Formula & Symmetry & System & Functional & Remark & Result & lab value \\
\hline
NbIr & P21/m & - & GGA-PBEsol & - & e-ph coupling constant 0.658; mean free path l_e of conduction electrons at 300 K 4.807 nm & - \\
CuGaLaNi & R3m & uniaxial strain ∥ [1-100]: +1.5% & GGA-PBEsol & without LO-TO splitting & highest-frequency Γ mode without LO–TO splitting 236 cm^-1 & - \\
CaO₂Zn & P-4m2 & - & DFT-LDA & - & electron effective mass 0.27 mₑ & - \\
MgHg6Se5Te2 & R3m & -1.6% biaxial strain in the (0001) plane & PET-OMAD-S+D3(BJ) (machine-learned potential) & - & V/N 28.7 A^3/atom & - \\
ordered GaP₀.₂Sb₀.₈ & Imm2 & - & PET-MAD-S 1.6 (machine-learned potential) & without LO-TO splitting & highest-frequency Γ mode without LO–TO splitting 336 cm^-1 & - \\
MgCdHgZnS4 & Pm & - & BEEF-vdW & - & lowest Γ-point phonon frequency excluding acoustic modes (imaginary reported as negative) 31.44 cm^-1 & - \\
ordered Zn₀.₈Hg₀.₂O & I4/m & - & r²SCAN & - & V/N 10.7 A^3/atom & - \\
S₃Se₂Sn₆Te & C2 & - & r²SCAN & doubtful: the cells may differ in a second way, such as a distortion that only some of them made, so their differences needn't come from the stated change & ρ_calc 5.508 g cm⁻³; average nearest-neighbor distance 2.767 Å & - \\
Cs₄Pb₃Sb₄Sn & P3m1 & - & GGA-PBEsol & doubtful & average high-frequency dielectric constant 14.79; orientationally averaged refractive index in the long-wavelength limit 3.845 & - \\
HW & P6₃/mmc & -4.5% (0001) biaxial strain & DFT-LDA & - & V/N 8.1 A^3/atom & - \\
Sr4ZrPb3O12 & P-1 & -0.8% biaxial strain in the (010) plane & GGA-PBEsol & - & strain energy per atom 1.261 meV per atom; mean in-plane stress σ_∥ (positive = tensile) -1.773 GPa & - \\
SrSn2Bi & P4/mmm & - & HSE & - & single-crystal elastic constant C33 59.60 GPa; single-crystal elastic constant C44 19.31 GPa; VRH Poisson's ratio 0.320; polycrystalline P-wave velocity 2.986 km s⁻¹; v_t (polycrystal) 1.536 km s⁻¹; Debye characteristic temperature from elastic data 165.2 K & - \\
O₂Zr & C2/m & - & r2SCAN+D3(BJ) & - & calculated direct gap E_g,dir 5.188 eV & O2Zr (monoclinic, P21/c): smallest direct gap = 5.3 eV (electron energy loss spectroscopy) \\
Ti2Ir2NiCuAl2 & P-4m2 & - & GGA-PBEsol & - & V/N 13.6 A^3/atom & - \\
Al₃As₂Sb & Imm2 & - & r²SCAN & doubtful & m_h* (harmonic average over directions) 0.254 mₑ & - \\
ordered Sn₀.₆Si₀.₄ & R3m & - & GFN1-xTB (tight binding) & - & incompressibility 64 GPa & - \\
CdMgS₂Se₂Zn₂ & Pm & - & r²SCAN & - & heat of formation -1.02 eV per atom & - \\
Ca₂GeSe₄ & Ama2 & - & GGA-PBEsol & doubtful & m_h* (harmonic average over directions) 0.943 mₑ & - \\
Ta2HfB6 & P6/mmm & on the lattice of Ta2NbB6 & rev-vdW-DF2 & - & density of states N(E) averaged over approximately E_F ± 0.2 eV 0.254 states/eV per atom & - \\
Sr2CuInO3S & P4/nmm & +0.8% biaxial strain in the (001) plane & HSE & - & calculated direct gap E_g,dir 1.972 eV; strain energy per atom 1.202 meV per atom; mean in-plane stress σ_∥ (positive = tensile) 1.460 GPa & unstrained Sr2CuInO3S (P4/nmm): band gap = 2.29 eV (powder, diffuse reflectance) \\
HfPt₂S₅Se & P3m1 & - & rVV10 & - & m_h* (harmonic average over directions) 0.874 mₑ; Voigt–Reuss–Hill shear modulus 31.48 GPa; VRH-averaged elastic modulus E 77.60 GPa; single-crystal elastic constant C11 163.9 GPa; single-crystal elastic constant C12 43.64 GPa & - \\
ordered Sn₀.₂Ge₀.₈ & R3m & at 3 gigapascals & BLYP & - & V/N 26.7 A^3/atom & - \\
GaGeMn₂ & Fm-3m & - & HSE & - & heat of formation 0.04 eV per atom & - \\
Zn3Hg3Se2S4 & Cm & - & r²SCAN & without LO-TO splitting & highest-frequency Γ mode without LO–TO splitting 316 cm^-1 & - \\
Ba₂CaS₂Se₂Sn & P2/m & - & GGA-PBEsol & - & V/N 28.9 A^3/atom & - \\
HfSn2GeO8 & Cmmm & - & r²SCAN & - & V/N 11.5 A^3/atom & - \\
rock-salt NTi & Fm-3m & [001]–[110] shear strain: +3.6% & MEAM (force field) & - & strain energy per atom 6.499 meV per atom; stress in shear 6.115 GPa & - \\
Pt₂S₂Se₄Zr & P3m1 & [11-20]–[1-100] shear strain: +4.5% & vdW-DF2 & - & strain energy per atom 6.801 meV per atom; stress in shear 1.942 GPa & - \\
InN & F-43m & -1.5% biaxial strain in the (110) plane & GFN1-xTB (tight binding) & without LO-TO splitting & highest-frequency Γ mode without LO–TO splitting 434 cm^-1 & InN (F-43m): highest zone-centre phonon = 457 cm⁻¹ (film, Raman scattering) \\
GeMg₄O₈Si & F-43m & - & DFT-LDA & - & ΔE_mix vs. Fd-3m Mg₂SiO₄ and Fd-3m Mg₂GeO₄ 4.616 meV per atom & - \\
Sc6BiAs2Se3 & C2/m & - & GGA-PBEsol & - & Debye characteristic temperature from elastic data 357.9 K & - \\
TaTe₄ & P4/mcc & [001] axis strained by +1.6%, remaining dimensions unchanged & GGA-PBEsol & - & strain energy per atom 2.248 meV per atom; tension-positive uniaxial stress 1.547 GPa & - \\